Computed values

According to HSE06 with spin-orbit coupling, diamond cubic Sn (r²SCAN-relaxed geometry) has a theoretical band gap of 0.00 eV. As measured, it has a band gap of 0.0 eV (α (gray tin), zero-gap).

At the DD-r2SCANH level, rocksalt LiCl in Fm3̄m (r²SCAN-relaxed geometry) shows a theoretical band gap of 9.78 eV. In experiments on LiCl (Fm-3m), the band gap is 9.33 eV.

According to vdW-DF-cx, trigonal Cs₃Bi₂I₆Cl₃ in P3̄m1 has a theoretical band gap of 1.92 eV. Experimentally, it has an optical gap of 2.07 eV.

According to G₀W₀@HSE06, orthorhombic Cs₂MgGe₃Se₈ in P2₁2₁2₁ (based on the r²SCAN-rVV10 crystal structure) has a theoretical band gap of 3.29 eV. Measurements on it find a band gap of 2.04 eV (orthorhombic).

According to optB86b-vdW, Ni2Mo3O8 in P63mc has a theoretical band gap of 0.05 eV. Experiment gives Ni2Mo3O8 (P63mc) a band gap of 1.7 eV (polar hexagonal A2Mo3O8 (kamiokite type), single crystal, optical transmittance).

At the G₀W₀@HSE06 level, NaGe3P3 in Pmc21 (on the r2SCAN structure) shows a theoretical band gap of 2.18 eV. When NaGe3P3 (Pmc21) is measured, the band gap is 2.06 eV (powder, diffuse reflectance).

According to revPBE, Fe2TiO4 in Imma has a theoretical band gap of 0.00 eV. When Fe2TiO4 (Fd-3m) is measured, the band gap is 2.2 eV.

At the LC-ωPBE level, CsSnI3 in Pnma (on the r2SCAN+rVV10 structure) (remark: it relaxed far from the starting structure) shows a theoretical band gap of 4.70 eV.

According to LAK, cubic Cs₂TeI₆ in Fm3̄m has a theoretical band gap of 1.48 eV. As measured, it has an optical gap of 1.52 eV (optical).

At the optB86b-vdW level, rhombohedral LiBaB₉O₁₅ in R3̄c shows a theoretical band gap of 5.61 eV.

At the HSE06, corrected for spin-orbit coupling level, orthorhombic SbO₂ in Pna2₁ shows a theoretical band gap of 3.32 eV. Measurements on it find a band gap of 3.26 eV (powder, UV-vis absorption at room temperature).

At the HSE06+D3 level, monoclinic Na₂In₂GeSe₆ in Cc shows a theoretical band gap of 2.34 eV. When it is measured, the band gap is 2.47 eV (powder, UV-vis-NIR diffuse reflectance).

At the evGW0 level, tetragonal CsPb₂Br₅ in I4/mcm (based on the r²SCAN-rVV10 crystal structure) shows a theoretical band gap of 4.96 eV. Measurements on it find an optical gap of 3.4 eV (tetragonal layered, single crystal, UV-vis absorption).

According to HSE06+D3, tetragonal BaCuSeF in P4/nmm has a theoretical band gap of 2.53 eV. Experimentally, it has a band gap of 3.0 eV (298 K, bulk sample, undoped).

According to revPBE+D3, cubic SrGeO₃ in Pm3̄m has a theoretical band gap of 0.12 eV. Experiment gives SrGeO3 (Pm-3m) a band gap of 2.7 eV (cubic perovskite).

At the PBE0 level, rhombohedral CsIO₃ in R3m shows a theoretical band gap of 5.27 eV. In experiments on CsIO3 (R3m), the band gap is 4.2 eV (powder).